{"formula": "LuNbO4", "sg": "Cmmm", "xc": "DFT-PBE", "density [g cm⁻³]": 7.008, "average nearest-neighbor distance [Å]": 2.028, "lattice parameter a [Å]": 6.894, "b lattice parameter [Å]": 7.092, "c-axis lattice parameter [Å]": 3.216, "average of the 6 shortest interatomic distances from the Lu site [Å]": 2.219}
{"formula": "ZnSnO3", "sg": "C2/m", "case": "+2% uniaxial strain along [010]", "xc": "DFT-PBE", "average electron effective mass [m₀]": 0.16}
{"formula": "LiS2Y", "sg": "R-3m", "xc": "DFT (LDA)", "calculated band gap [eV]": 1.59}
{"formula": "V2W2CN3", "sg": "Pmm2", "case": "+1% biaxial strain in the (001) plane", "xc": "DFT-PBEsol", "first-shell W bond distance (max.) [Å]": 2.167, "strain component in the direction normal to (001) [%]": -0.552}
{"formula": "Mo2Co", "sg": "Fm-3m", "xc": "DFT (LDA)", "average volume per atom [A^3/atom]": 14.9}
{"formula": "CdMg2O6Zn3", "sg": "P3m1", "case": "(11-20) plane strained biaxially by +2%, remaining dimensions unchanged", "xc": "HSE06@PBE", "calculated band gap [eV]": 2.56}
{"formula": "GeSSe3Ti", "sg": "P3m1", "case": "at a pressure of 3 GPa", "xc": "DFT-PBE", "electronic density of states near the Fermi level (within about 0.2 eV) [states/eV per atom]": 0.263}
{"formula": "As2B3GaN2", "sg": "Pmm2", "case": "at a pressure of 2 GPa", "xc": "LAK", "calculated band gap [eV]": 0.59}
{"formula": "CuGeIn2O6", "sg": "P-6m2", "case": "(11-20)-plane biaxial strain: +3%", "xc": "PBEsol+D3(BJ)", "net spin moment [μB/atom]": 0.10}
{"formula": "BaO6SrTi2", "sg": "P4/mmm", "case": "uniaxially strained by +0.5% along [001]", "xc": "rigid-ion Morse (force field)", "E(ε) − E(0) [meV atom⁻¹]": 0.136, "uniaxial normal stress (compression negative) [GPa]": 0.716}
{"formula": "O6PbSr2Ti", "sg": "P4/mmm", "xc": "DFT-PBEsol", "lattice parameter a [Å]": 5.722, "c-axis lattice parameter [Å]": 4.084, "density [g cm⁻³]": 6.535, "average nearest-neighbor distance [Å]": 2.149, "shortest Pb nearest-neighbour distance [Å]": 2.042, "first-shell Pb bond distance (max.) [Å]": 2.117}
{"formula": "Nb2CuAl", "sg": "Pmmm", "xc": "DFT-PBEsol", "minimum optical phonon frequency ω_min at the Γ point (imaginary modes negative) [1/cm]": 111.7}
{"formula": "Nb2CN", "sg": "P3m1", "xc": "DFT-r2SCAN", "electronic density of states near the Fermi level (within about 0.2 eV) [states/eV per atom]": 0.651}
{"formula": "MoN2Ti3", "sg": "Pc", "xc": "PET-OMat-S (machine-learned potential)", "average volume per atom [A^3/atom]": 12.5}
{"formula": "MnNiS2", "sg": "Imma", "xc": "DFT (LDA)", "average volume per atom [A^3/atom]": 13.0}
{"formula": "Cd2SSe", "sg": "P-4m2", "case": "with the lattice vectors of Hg2SSe", "xc": "DFT-PBEsol", "calculated band gap [eV]": 0.63}
{"formula": "TiNbO4", "sg": "Pmma", "xc": "DFT-r2SCAN", "remark": "doubtful: the average over energy may be far from the value at the Fermi level itself, and can even change the other way", "electronic density of states near the Fermi level (within about 0.4 eV) [states/eV per atom]": 0.596}
{"formula": "Ag2CrO4", "sg": "Cmcm", "xc": "DFT-PBEsol", "average volume per atom [A^3/atom]": 13.4, "experimental value": "Ag2CrO4 (Pnma): volume = 13.99 Å³/atom (diffraction)"}
{"formula": "Al4As6B3N", "sg": "R3m", "xc": "DFT-PBEsol", "enthalpy of formation [eV/atom]": -0.11}
{"formula": "γ-N4Sn3", "xc": "WC", "average volume per atom [A^3/atom]": 13.4}
{"formula": "AlGaInO6Sc", "sg": "Cm", "case": "uniaxially strained by +1.6% along [010]", "xc": "DFT-PBE", "remark": "doubtful", "hole eff. mass (directional harmonic avg.) [m₀]": 1.996}
{"formula": "rock-salt HNa", "case": "(001)-plane biaxial strain: -1.5%", "xc": "DFT-PBEsol", "remark": "without LO-TO splitting", "highest Γ-point phonon frequency [1/cm]": 572, "experimental value": "unstrained HNa (Fm-3m): highest zone-centre phonon = 500.3 cm⁻¹ (powder, zone-centre TO phonon)"}
{"formula": "N8Si5Zr", "sg": "I-4", "xc": "DFT-PBE", "average electron effective mass [m₀]": 0.44}
{"formula": "La3O7Ta", "sg": "C2221", "xc": "r2SCAN+rVV10", "calculated minimum vertical band gap [eV]": 4.207, "experimental value": "La3O7Ta (orthorhombic weberite, Cmcm): band gap = 4.6 eV"}